Simulation summary

With DFT-HSE06, we obtain for NiBaO₃ (space group P6₃mc, No. 186) a calculated largest energy gap near the Fermi level of 3.343 eV and a calculated E_LUMO − E_HOMO of 3.343 eV.
With DFT-PBEsol, we obtain for substitutional ruthenium on the silicon site (Ru_Si) in chalcopyrite ZnSiP₂ (6.25% Ru-doped) a calculated largest energy gap near the Fermi level of 0.864 eV and a calculated E_LUMO − E_HOMO of 0.864 eV. Measurements on ZnSiP2 (chalcopyrite, I-42d) find a band gap of 2.1 eV (earlier experiments on single crystals).
With PET-OMat-S (machine-learned potential), we obtain for Ga₃InPdSr (space group Cmcm, No. 63) a θD from the mean sound velocity of 229.2 K.
With DFT-r2SCAN, we obtain for Ni4Br5Cl3 (space group P1) (remark: doubtful: it includes the strain energy of another functional's geometry) a ΔHf of -0.56 eV atom⁻¹.
With DFT (LDA), we obtain for a neutral platinum vacancy defect (Vac_Pt) (next to 4 Ni and 8 Pt) in NiPt₆Cr (space group P4/mmm, No. 123) (32 atoms per supercell) (remark: doubtful) a density of electronic states g(E) within roughly 0.4 eV on either side of the Fermi level of 1.410 states/eV per atom, a spin polarization ratio near the Fermi energy of 32.73 %, a total magnetic moment per cell of 6.674 Bohr magnetons and a largest single-site spin moment (m_max) of 2.659 Bohr magnetons.
With DFT-HSE06, we obtain for the HfSc₄Mg₃ (110) surface (space group P4/mmm, No. 123) (d_slab = 11.4 Å) a work function Φ of 3.37 eV.
With optB88-vdW, we obtain for substitutional silicon on the sulfur site (Si_S) in 1T-NbS₂ (space group P-3m1, No. 164) (5.56% Si-doped) a density of electronic states g(E) within roughly 0.4 eV on either side of the Fermi level of 0.523 states/eV per atom.
Calculations on the Co₄WTa (10-10) surface (space group P6₃mc, No. 186) (d_slab = 8.1 Å) with DFT-HSE06 yield a calculated band-gap energy of 0.00 eV.